{"compound": "indium monosulfide (InS)", "space_group": "Fm-3m, No. 225", "method": "DFT-PBEsol", "B0 [GPa]": 68}
{"compound": "Sr2ZrNbO6", "space_group": "P4/mmm, No. 123", "method": "SevenNet-0 (machine-learned potential)", "B0 [GPa]": 157}
{"compound": "Ga5P2As2Sb", "space_group": "Imm2", "method": "PET-MAD-S 1.6 (machine-learned potential)", "B0 [GPa]": 65}
{"compound": "CdHgZn2Se4", "space_group": "P3m1", "method": "PET-OMAD-S (machine-learned potential)", "B0 [GPa]": 55}
{"compound": "Li3Au", "space_group": "Fm-3m, No. 225", "method": "vdW-DF2", "B0 [GPa]": 37}
{"compound": "ordered Ga0.5Al0.5Sb", "space_group": "R3m, No. 160", "method": "PET-MAD-S 1.6 (machine-learned potential)", "B0 [GPa]": 50}
{"compound": "ordered CdSe0.75Te0.25", "space_group": "P3m1, No. 156", "method": "DFT-r2SCAN", "B0 [GPa]": 48}
{"compound": "FePtNi6", "space_group": "Cmcm, No. 63", "method": "PET-OMat-S (machine-learned potential)", "B0 [GPa]": 189}
{"compound": "NaLiMn2O4", "space_group": "P2", "method": "SevenNet-0+D3(BJ) (machine-learned potential)", "B0 [GPa]": 99}
{"compound": "rhombohedral Bi2Se3", "space_group": "R-3m", "method": "GFN1-xTB (tight binding)", "B0 [GPa]": 43, "experiment": "bulk modulus 53 GPa (rhombohedral tetradymite, 300 K, high-pressure powder XRD)"}
{"compound": "fluorite-type PtGa2", "space_group": "Fm-3m", "system": "on the lattice of PtAl2", "method": "PET-OMAD-S (machine-learned potential)", "B0 [GPa]": 135}
{"compound": "ordered Ga0.75Al0.25P0.5Sb0.5", "space_group": "Amm2, No. 38", "method": "DFT-PBE", "B0 [GPa]": 58}
{"compound": "stannic oxide (SnO2)", "space_group": "Fd-3m, No. 227", "method": "rigid-ion Morse (force field)", "B0 [GPa]": 76, "experiment": "SnO2 (rutile, P42/mnm): bulk modulus 211.73 GPa (298 K, isothermal, Hill average from single-crystal constants, ultrasonic pulse)"}
{"compound": "NaLaSn2O6", "space_group": "Fm-3m", "system": "at 12 GPa", "method": "PET-MAD-S 1.6 (machine-learned potential)", "B0 [GPa]": 225}
{"compound": "Co4HfAl3", "space_group": "Im-3m, No. 229", "method": "PET-OMat-S (machine-learned potential)", "B0 [GPa]": 166}
{"compound": "PtPdNi2", "space_group": "R3m, No. 160", "method": "PET-OMat-S (machine-learned potential)", "B0 [GPa]": 198}